| crystal | symmetry | system | functional | remark | result | lab value |
|---|---|---|---|---|---|---|
| cubic zinc(II) selenide | - | +1.5% biaxial strain in the (001) plane, other dimensions held | HSE06@PBE | - | calculated bandgap 2.19 eV | unstrained ZnSe (cubic, F-43m): band gap 2.67 eV (300 K) |
| lithium magnesium zinc arsenide Li4MgZn3As4 | P-43m | - | GGA-PBEsol | - | ρ_calc 4.311 g cm⁻³; average nearest-neighbor distance 2.562 Å; cell parameter a 5.954 Å; mean separation ⟨d⟩ between zinc and its 4 closest neighbors 2.562 Å; mean separation ⟨d⟩ between magnesium and its 4 closest neighbors 2.628 Å | - |
| WRu2Al intermetallic | Fm-3m | - | r²SCAN | - | B_0 275 GPa | - |
| AgAl4 intermetallic | I4/m | on the lattice of CuAl4 | GGA-PBEsol | - | ρ_0λ along c 5.857 10⁻¹⁶ Ω m² | - |
| NaCl-type calcium sulphide | - | - | PBE+D4 | - | CBM effective mass 0.42 m_0 | - |
| cesium potassium fluoride CsK3F4 | Pm-3m | - | GGA-PBE | - | E_form -2.66 eV/atom | - |
| TaW3 | Cmmm | - | EAM (force field) | - | cell volume per atom 16.3 Å³ per atom | - |
| molybdenum diboride | P6/mmm | on the lattice of VB2 | r²SCAN | - | B_0 500 GPa | MoB2 (P6/mmm): bulk modulus 317 GPa (powder, synchrotron XRD in a diamond anvil cell to 32.1 GPa) |
| NbMoCo6 | P-6m2 | - | MACE-MPA-0 (machine-learned potential) | - | lowest optical phonon frequency at Γ (imaginary shown as negative) 123.7 cm⁻¹ | - |
| Al2AsP | P-4m2 | - | B3LYP | doubtful: it includes the strain energy of another functional's geometry | enthalpy of mixing ΔH_mix from the F-43m end members AlP and AlAs 9.569 meV atom⁻¹ | - |
| TaRuN | P4/nmm | - | WC | - | density of states within about 0.2 eV of the Fermi energy 0.711 states/eV per atom | - |
| zinc-blende CdSe | F-43m | -0.5% biaxial strain in the (001) plane | bond-order (force field) | - | cell volume per atom 27.5 Å³ per atom | unstrained CdSe (P63mc): volume 28.05 Å³/atom (diffraction) |
| delafossite ScCuO2 | R-3m | at 7.5 GPa | PET-OMAD-S+D3(BJ) (machine-learned potential) | - | cell volume per atom 11.7 Å³ per atom | ScCuO2 (R-3m) at ambient pressure: volume 12.75 Å³/atom (diffraction) |
| beryllium sulphate | I-4 | - | r²SCAN | - | calculated direct gap E_g,dir 8.049 eV | - |
| sphalerite zinc telluride | - | +1% biaxial strain in the (001) plane, other dimensions held | WC | - | calculated bandgap 1.09 eV | unstrained ZnTe (cubic, F-43m): band gap 2.2 eV (298 K) |
| BeAlNi2 | Fm-3m | - | GGA-PBE | - | density of states within about 0.4 eV of the Fermi energy 0.518 states/eV per atom; polycrystalline shear modulus in the Voigt-Reuss-Hill approximation 51.52 GPa; aggregate Young's modulus Y (VRH) 140.1 GPa; maximum zone-centre phonon frequency ω_max of the modelled cell 383.5 cm⁻¹; ν_H 0.360 | - |